Calculated properties

According to r²SCAN, Tl<sub>2</sub>CO<sub>3</sub> in C2/m has an electron effective mass of 0.50 m0. At the PBE level, cubic PbTiO<sub>3</sub> (remark: doubtful) shows an electron effective mass of 0.70 m0. At the PBE+D3(BJ) level, Bi<sub>2</sub>S<sub>3</sub> in R-3m (constrained to the Bi<sub>2</sub>Se<sub>3</sub> lattice) shows an electron effective mass of 0.22 m0. When Bi2S3 (Pnma) is measured, the electron mass is 0.76 m_e (polycrystal, 3.4e+19 carriers per cm³, 295 K). At the PBE level, YGaAlN3 in Imm2 shows an electron effective mass of 0.18 m0. At the optB88-vdW level, TiSiO<sub>4</sub> in C2 (-1% biaxial strain parallel to (010)) (remark: doubtful) shows an electron effective mass of 2.04 m0. At the LDA level, CdZnAl<sub>4</sub>O<sub>8</sub> in F-43m shows an electron effective mass of 0.31 m0. At the r2SCAN+D3(BJ) level, Sn<sub>2</sub>GeSe<sub>6</sub> in P-31m shows an electron effective mass of 0.33 m0. According to PBEsol, RbCdCl<sub>3</sub> in P6<sub>3</sub>mc has an electron effective mass of 0.39 m0. At the r²SCAN level, SiH in P-3m1 (-1% biaxial strain parallel to (0001)) shows an electron effective mass of 0.30 m0. At the optB86b-vdW level, NaLiS2 in P63/mmc shows an electron effective mass of 0.71 m0. At the PBE level, Si<sub>6</sub>GeC<sub>5</sub> in P31m (+2% biaxial strain parallel to (0001)) shows an electron effective mass of 0.33 m0. At the r²SCAN level, AlIn<sub>3</sub>N<sub>4</sub> in P-43m shows an electron effective mass of 0.10 m0.